| Crystal | Symmetry | System | Theory | Remark | Result | lab value |
|---|---|---|---|---|---|---|
| WSSe | P-3m1 | -1.2% biaxial strain in the (0001) plane | HSE06@PBE | - | calculated band gap 1.18 eV | WSSe (P3m1): optical gap 1.89 eV (film, 1 layer, 4 K, reflectance contrast and photoluminescence) |
| PbTe (lead monotelluride) | No. 63 | - | r2SCAN | - | hole mass (harmonic mean over directions) 0.179 m_e | PbTe (Fm-3m): hole mass 0.2 m_e (overall value) |
| PdTe2 (palladium ditelluride) | No. 164 | - | WC | - | density of states within about 0.2 eV of the Fermi level 0.495 states/eV per atom; mean Fermi velocity 6.752 10⁵ m/s | - |
| AlGa2N4Sc | No. 6 | -2% strain applied along the [010] axis | revPBE | doubtful | hole mass (harmonic mean over directions) 0.588 m_e | - |
| SnO2 (tin(IV) oxide) | No. 122 | - | PBE+D3 | - | energy of formation -1.19 eV per atom | SnO2 (P42/mnm): formation enthalpy -590 kJ/mol |
| B5N6Sc | No. 8 | - | LAK | - | hole mass (harmonic mean over directions) 2.140 m_e | - |
| KO4I | F-43m | - | MACE-MPA-0 (machine-learned potential) | - | energy of formation -0.79 eV per atom | KO4I (I41/a): formation enthalpy -467.2 kJ/mol, or -0.807 eV/atom (298 K) |
| Cr3MoAs4 | P2/m | - | PBEsol | - | density 7.316 g/cm³; mean distance to the nearest neighbour 2.473 Å; lattice constant a 5.692 Å; lattice constant b 3.556 Å; lattice constant c 6.187 Å; β of the conventional cell 90.02 ° | - |
| Li2NbOsO6 | R3 | -1.6% biaxial strain in the (0001) plane | PBEsol | - | net moment 0.10 μB per atom | - |
| Ge4Ni2PdRu | No. 6 | ε_biax = +1% in the (001) plane | PBEsol | - | density of states within about 0.2 eV of the Fermi level 0.361 states/eV per atom; energy relative to the unstrained cell 1.950 meV/atom; mean in-plane stress, positive in tension 2.288 GPa | - |
| AlIn | No. 65 | - | PBE | - | density 5.297 g/cm³; mean distance to the nearest neighbour 3.126 Å; lattice constant a 4.536 Å; lattice constant b 4.556 Å; lattice constant c 4.302 Å; mean distance from the Al site to its 14 nearest neighbours 3.321 Å | - |
| β-gallium monosulfide | - | - | PBE+D4 | - | volume 21.2 Å³ per atom | volume 21.57 Å³/atom (diffraction) |
| CdGe2MgP4 | No. 82 | under biaxial strain of +2.4% in the (001) plane, other dimensions fixed | PBEsol | - | hole mass (harmonic mean over directions) 0.205 m_e; energy relative to the unstrained cell 11.70 meV/atom; mean in-plane stress, positive in tension 3.467 GPa | - |
| O6Sr2TaTi | No. 123 | - | r2SCAN | - | volume 12.7 Å³ per atom | - |
| Bi4GeSe8Sn | - | freestanding sheet | r2SCAN+rVV10 | doubtful | electron affinity 5.72 eV | - |
| beta-tritin tetranitride | - | relaxed from P63 | MACE-MPA-0 (machine-learned potential) | - | energy of formation 0.24 eV per atom | - |